Simulation summary

AM05+SOC gives SrCaTi2N4 (space group P4mm) a calculated widest DOS gap near the Fermi level EF of 0.700 eV and a calculated energy of the lowest unoccupied state relative to the highest occupied state of 0.700 eV.

M06-HF gives CdI2-type NiO2 a calculated widest DOS gap near the Fermi level EF of 9.067 eV and a calculated energy of the lowest unoccupied state relative to the highest occupied state of 9.067 eV.

LAK gives a neutral Ba(Li) center in NaLiBa2H6 (space group No. 123) (40-atom supercell) a calculated widest DOS gap near the Fermi level EF of 2.283 eV and a calculated energy of the lowest unoccupied state relative to the highest occupied state of 0.147 eV.

vdW-DF2 predicts that AgAlS2 (space group P3m1) has a calculated widest DOS gap near the Fermi level EF of 1.956 eV and a calculated energy of the lowest unoccupied state relative to the highest occupied state of 1.956 eV. Experiment gives AgAlS2 (I-42d) a band gap of 3.19 eV (single crystal, 300 K, thermoreflectance).

r2SCAN predicts that a Se(As) center (site 3 of 3) in InGa5PAs5 (space group No. 3) (on 1 of 10 sublattice sites) has a calculated widest DOS gap near the Fermi level EF of 0.720 eV and a calculated energy of the lowest unoccupied state relative to the highest occupied state of 0.000 eV.

HSE06 predicts that a neutral Se(S) center in Sr3SSe2 (space group No. 164) (24-atom supercell) has a calculated widest DOS gap near the Fermi level EF of 3.107 eV and a calculated energy of the lowest unoccupied state relative to the highest occupied state of 3.107 eV.

HSE06 predicts that a Ga(Sn) center in stannite Cu2HgSnSe4 (on 1 of 4 sublattice sites) has a calculated widest DOS gap near the Fermi level EF of 0.444 eV and a calculated energy of the lowest unoccupied state relative to the highest occupied state of 0.000 eV. Measurements on undoped Cu2HgSnSe4 (tetragonal, I-42m) find a band gap of 0.17 eV.

DD-r2SCANH predicts that a Se(V) center in YVO4 (space group No. 141) (on 1 of 6 sublattice sites) has a calculated widest DOS gap near the Fermi level EF of 2.781 eV, a calculated energy of the lowest unoccupied state relative to the highest occupied state of 2.291 eV, a total spin moment per cell of 1 Bohr magnetons and a largest single-site spin moment (m_max) of 0.188 Bohr magnetons. In experiments on undoped YVO4 (I41/amd), the band gap is 3.7 eV (host lattice of activated phosphor).

DD-RSH-CAM gives a Ge(N) center in Sn2CN2O (space group No. 56) (on 1 of 16 sublattice sites) (remark: doubtful) a calculated widest DOS gap near the Fermi level EF of 1.028 eV.

HSE06 predicts that Pb6Se5Te (space group No. 12) has a calculated widest DOS gap near the Fermi level EF of 0.833 eV and a calculated energy of the lowest unoccupied state relative to the highest occupied state of 0.833 eV.

r2SCAN+SOC predicts that a neutral Hg interstitial in CdHgZn3Te5 (space group P1) (30-atom cell) has a calculated widest DOS gap near the Fermi level EF of 0.696 eV and a calculated energy of the lowest unoccupied state relative to the highest occupied state of 0.696 eV.

M11 gives a neutral v(Cs) center in Cs2ZnSi (space group No. 63) (32-atom supercell) (remark: doubtful) a calculated widest DOS gap near the Fermi level EF of 3.775 eV, a calculated energy of the lowest unoccupied state relative to the highest occupied state of 3.775 eV and a total spin moment per cell of 1 Bohr magnetons.

TM predicts that I substituting for Br in H4CoO2Br2 (space group C2/m) (1 in 6) (remark: doubtful) has a calculated widest DOS gap near the Fermi level EF of 1.327 eV.

r2SCAN predicts that a neutral v(Ba) center in Ba2SrB2O6 (space group No. 12) (33-atom supercell) has a calculated widest DOS gap near the Fermi level EF of 4.606 eV and a calculated energy of the lowest unoccupied state relative to the highest occupied state of 0.000 eV.

HSEsol gives a neutral Mn(i) center in BaMnS2O8 (space group No. 148) (36-atom supercell) a calculated widest DOS gap near the Fermi level EF of 3.567 eV, a calculated energy of the lowest unoccupied state relative to the highest occupied state of 3.567 eV, a total spin moment per cell of 20 Bohr magnetons and a largest single-site spin moment (m_max) of 4.471 Bohr magnetons.

PBEsol gives a Te(As) center (6-fold site) in Sr2CdAs2 (space group No. 36) (on 1 of 12 sublattice sites) a calculated widest DOS gap near the Fermi level EF of 0.599 eV and a calculated energy of the lowest unoccupied state relative to the highest occupied state of 0.000 eV.

r2SCAN gives a neutral Si vacancy (site 3 of 9) in Ge7Si9 (space group Cm) (48-atom cell) a calculated widest DOS gap near the Fermi level EF of 0.280 eV and a calculated energy of the lowest unoccupied state relative to the highest occupied state of 0.000 eV.

r2SCAN+rVV10 predicts that a Si(Al) center in BaAl2Ti2O8 (space group No. 147) (on 1 of 4 sublattice sites) has a calculated widest DOS gap near the Fermi level EF of 4.803 eV and a calculated energy of the lowest unoccupied state relative to the highest occupied state of 0.000 eV.

HSE06 gives W substituting for Al in AgAlTe2 (space group I-42d) (1 in 8) a calculated widest DOS gap near the Fermi level EF of 1.003 eV, a calculated energy of the lowest unoccupied state relative to the highest occupied state of 1.003 eV, a total spin moment per cell of 1 Bohr magnetons and a largest single-site spin moment (m_max) of 0.715 Bohr magnetons. Measurements on undoped AgAlTe2 (chalcopyrite, I-42d) find a band gap of 2.35 eV.

r2SCAN0 gives a Bi(Pb) center in La2PbTiO6 (space group No. 146) (on 1 of 4 sublattice sites) (remark: doubtful) a calculated widest DOS gap near the Fermi level EF of 2.780 eV.

HSE06 predicts that a Pb(Bi) center in Na2YBiTe4 (space group No. 10) (on 1 of 4 sublattice sites) has a calculated widest DOS gap near the Fermi level EF of 1.830 eV and a calculated energy of the lowest unoccupied state relative to the highest occupied state of 0.000 eV.

HSE12s gives a neutral v(Mg) center (next to 1 S and 3 Se) in Mg3Zn4S2Se5 (space group No. 160) (42-atom supercell) a calculated widest DOS gap near the Fermi level EF of 2.232 eV, a total spin moment per cell of 1.998 Bohr magnetons and a largest single-site spin moment (m_max) of 0.448 Bohr magnetons.

LDA predicts that a neutral Se(i) center in ordered InSe0.5S0.5 (space group No. 156) (36-atom supercell) has a calculated widest DOS gap near the Fermi level EF of 0.219 eV and a calculated energy of the lowest unoccupied state relative to the highest occupied state of 0.219 eV.

HSE06 predicts that a Si(Al) center (site 3 of 3) in ordered Sc0.5Al0.5N (space group No. 12) (on 1 of 8 sublattice sites) has a calculated widest DOS gap near the Fermi level EF of 1.789 eV and a calculated energy of the lowest unoccupied state relative to the highest occupied state of 0.000 eV.

HISS gives Sn substituting for Mg in geikielite (MgTiO3) (space group R-3) (1 in 8) a calculated widest DOS gap near the Fermi level EF of 3.466 eV and a calculated energy of the lowest unoccupied state relative to the highest occupied state of 2.579 eV. In experiments on undoped MgTiO3 (R-3), the band gap is 3.7 eV (298 K).

HISS predicts that a Hg(Ga) center (site 2 of 6) in a sheet of Ga6Te5Se (on 1 of 18 sublattice sites) has a calculated widest DOS gap near the Fermi level EF of 1.565 eV, a total spin moment per cell of 1 Bohr magnetons and a largest single-site spin moment (m_max) of 0.148 Bohr magnetons.

r2SCANh gives a neutral v(Se) center (site 3 of 3) in ordered GaSe0.75S0.25 (space group No. 187) (48-atom supercell) a calculated widest DOS gap near the Fermi level EF of 1.117 eV and a calculated energy of the lowest unoccupied state relative to the highest occupied state of 1.117 eV.

HSE06 gives YSc3In3N7 (space group No. 8) a calculated widest DOS gap near the Fermi level EF of 2.518 eV and a calculated energy of the lowest unoccupied state relative to the highest occupied state of 2.518 eV.

PBEsol+D3 predicts that ordered In0.25Ga0.75S (space group No. 160) has a calculated widest DOS gap near the Fermi level EF of 1.224 eV and a calculated energy of the lowest unoccupied state relative to the highest occupied state of 1.224 eV.

HSE06 gives a Pb(As) center (site 2 of 2) in a sheet of As2S2Se (on 1 of 8 sublattice sites) a calculated widest DOS gap near the Fermi level EF of 2.785 eV and a calculated energy of the lowest unoccupied state relative to the highest occupied state of 0.000 eV.

LDA predicts that Cr substituting for Ga in zinc-blende GaN (space group F-43m) (12.5% Cr) (remark: doubtful) has a calculated widest DOS gap near the Fermi level EF of 0.973 eV. In experiments on undoped GaN (zinc blende, F-43m), the band gap is 3.28 eV (direct).

HSE06 gives a sheet of AsP a calculated widest DOS gap near the Fermi level EF of 2.497 eV and a calculated energy of the lowest unoccupied state relative to the highest occupied state of 2.497 eV.